- pyrite-type silicon diphosphide: DFT-r2SCAN resistivity ρ at 300 K 21.0 μΩ·cm
- γ-silver(I) iodide: r²SCAN+rVV10 mean atomic volume 34.6 Å³ per atom; vs experimental value: volume 34.31 Å³/atom (diffraction)
- YRh2B2C in I4/mmm: DFT-r2SCAN phonon free energy at 50 K 66 meV per atom, phonon free energy at 100 K 64 meV per atom, phonon free energy at 200 K 53 meV per atom, phonon free energy at 298 K 34 meV per atom, phonon free energy at 600 K -61 meV per atom, phonon free energy at 1000 K -242 meV per atom
- Sr$_2$AgCuO$_4$ in No. 123: DFT-r2SCAN centroid of the Ag-projected phonon DOS 141 1/cm, centroid of the Sr-projected phonon DOS 137 1/cm, centroid of the Cu-projected phonon DOS 235 1/cm, centroid of the O-projected phonon DOS 329 1/cm
- Na$_2$TiO$_3$ in No. 15, holes: HSE06+SOC S at carrier concentration 1e+18 cm⁻³ and T = 300 K 622 uV/K, S at carrier concentration 1e+19 cm⁻³ and T = 300 K 426 uV/K, S at carrier concentration 1e+20 cm⁻³ and T = 300 K 243 uV/K, S at carrier concentration 1e+21 cm⁻³ and T = 300 K 129 uV/K
- CoGaV3Se8 in R3m: DFT-r2SCAN formation energy -0.80 eV per atom
- Zn$_4$P$_6$ON$_{12}$ in No. 217: DFT-r2SCAN (remark: signs depend on the cell's orientation) piezoelectric strain tensor component d$_{14}$ 0.9 pC/N
- Ba2SrSc2O6 in I4/mmm, at 600 K: DFT-r2SCAN κ$_L$ 2.2 W/m·K, monoisotopic lattice thermal conductivity 2.2 W/m·K, lattice thermal conductivity including grain-boundary scattering (100 nm grains) 1.9 W/m·K, phonon thermal diffusivity 0.89 mm²/s, heat capacity at constant volume (C$_v$) 2.47 MJ/(m³ K), C$_v$-weighted anharmonic phonon linewidth as % of frequency 5.8